With r2SCAN, we obtain for SrMn2Sb2 [P-3m1] (remark: not the ground state; doubtful: it relaxed to a cell whose proportions differ from the given one's by over 8%) a total magnetic moment per atom of 1.98 μB/atom. With HSE06, we obtain for MnFeB₂ [Amm2] (+4.5% biaxial strain in the (001) plane) a total magnetic moment per atom of 1.35 μB/atom. In the lab, unstrained MnFeB2 (alloy, Pnma) shows a saturation moment per atom of 0.6816 μB (magnetometry). Calculations on VCuNi [P-6m2] (on the lattice of VPtNi) with r2SCAN+rVV10 (remark: doubtful) yield a total magnetic moment per atom of 0.09 μB/atom. Calculations on Fe₃IrN [Pm-3m] with r2SCAN yield a total magnetic moment per atom of 1.88 μB/atom. With AM05, we obtain for Co4Si [I4/m] a total magnetic moment per atom of 0.92 μB/atom. With LDA, we obtain for ordered TiZn₀.₇₅Hg₀.₂₅ [I4/mmm] a total magnetic moment per atom of 0.00 μB/atom. Calculations on MnRuPdAl [F-43m] (on the lattice of MnRuNiAl) with WC yield a total magnetic moment per atom of 0.99 μB/atom. With LDA, we obtain for Y₂TiIn₂ [Immm] (on the lattice of Y2ScIn2) a total magnetic moment per atom of 0.24 μB/atom. Calculations on ZrIrCoAl [F-43m] with vdW-DF-cx yield a total magnetic moment per atom of 0.25 μB/atom. Calculations on TiCrNiAl [F-43m] (-1.2% uniaxial strain along [001]) with AM05 yield a total magnetic moment per atom of 0.27 μB/atom. With PBEsol+SOC, we obtain for TiCu₃ [Pm-3m] a total magnetic moment per atom of 0.25 μB/atom. Calculations on Sr₂Fe₂OS₂Br₂ [I4/mmm] with r2SCAN+rVV10 yield a total magnetic moment per atom of 0.86 μB/atom. With rMGGAC, we obtain for Co₃N [P6₃22] (+1.5% uniaxial strain along [0001], other dimensions held) a total magnetic moment per atom of 1.18 μB/atom. Calculations on Ba₃Mn₂O₈ [R-3m] with PBEsol+U yield a total magnetic moment per atom of 0.31 μB/atom. With r2SCAN+rVV10, we obtain for LaCoAgSi₂ [F222] a total magnetic moment per atom of 0.32 μB/atom. Calculations on cubic BaFeO₃ (+2.4% biaxial strain in the (111) plane) with HISS yield a total magnetic moment per atom of 0.80 μB/atom. As measured, unstrained BaFeO3 (cubic perovskite, Pm-3m) has a saturation moment per atom of 0.7 μB (powder, in a saturating field, magnetisation). With PBEsol, we obtain for In₂MnCuF₆ [Fm-3m] a total magnetic moment per atom of 0.40 μB/atom. Calculations on InTiAl₂Sb₄ [I-4] with HISS yield a total magnetic moment per atom of 0.12 μB/atom. Calculations on TaIrCoAl [R3m] (-2% biaxial strain in the (110) plane) with HSE06 yield a total magnetic moment per atom of 0.00 μB/atom. With optB86b-vdW, we obtain for NbCoNiAl [F-43m] (at 6 GPa) a total magnetic moment per atom of 0.17 μB/atom. Calculations on La2Cr2O3Se2 [I4/mmm] (on the lattice of La2Cr2O3S2) with PBEsol yield a total magnetic moment per atom of 0.40 μB/atom. With rev-vdW-DF2, we obtain for MgMnSi [P4/nmm] a total magnetic moment per atom of 0.53 μB/atom. With OFR2, we obtain for MnRh₂Al [Fm-3m] a total magnetic moment per atom of 1.02 μB/atom. Calculations on Pb₃FeNb₂O₉ [P-3m1] with vdW-DF yield a total magnetic moment per atom of 0.27 μB/atom. Calculations on Mn₂FeIn [F-43m] with PBEsol+SOC (remark: not the ground state) yield a total magnetic moment per atom of 2.18 μB/atom. Calculations on Mg2Sc2MoWO8 [C2/m] (at 15 GPa) with HISS (remark: not the ground state) yield a total magnetic moment per atom of 0.00 μB/atom. With rVV10, we obtain for MnFe₃Al₂ [Cmmm] a total magnetic moment per atom of 0.27 μB/atom. With HSE06, we obtain for NiC₂N₂S₂ [P-1] a total magnetic moment per atom of 0.00 μB/atom. Calculations on BaRhAsO₆ [P312] with LDA+SOC yield a total magnetic moment per atom of 0.00 μB/atom. With LDA, we obtain for MoMn2Al [Fm-3m] a total magnetic moment per atom of 0.26 μB/atom. Calculations on ZnMnP [P4/nmm] with SOGGA yield a total magnetic moment per atom of 0.24 μB/atom. With HSE06, we obtain for Pd₂Ni [I4/mmm] (+3% uniaxial strain along [001], other dimensions held) a total magnetic moment per atom of 0.60 μB/atom.